First-principles data

- Fe2MnGa (space group Fm-3m): vdW-DF2 E_form 0.05 eV/atom
- L21 Ni2TaAl: optB86b-vdW E_form -0.47 eV/atom
- YbIn3 (space group Pm-3m): r2SCAN+rVV10 E_form -0.51 eV/atom
- spinel cadmium chromium sulfide (space group Fd-3m, #227): HSE06+D3 (remark: D3 may have made this false) E_form -1.12 eV/atom
- SbSeI (space group Pnma): LAK E_form -0.30 eV/atom [measured: formation enthalpy = -77.31 kJ/mol (powder, 298 K, electromotive force)]
- europium(II,III) sulfide (space group I-43d, #220): optB88-vdW E_form -2.14 eV/atom
- strontium thiogallate (space group Fddd, #70): optB88-vdW E_form -1.27 eV/atom
- LuRh2 Laves phase: OFR2 E_form -0.74 eV/atom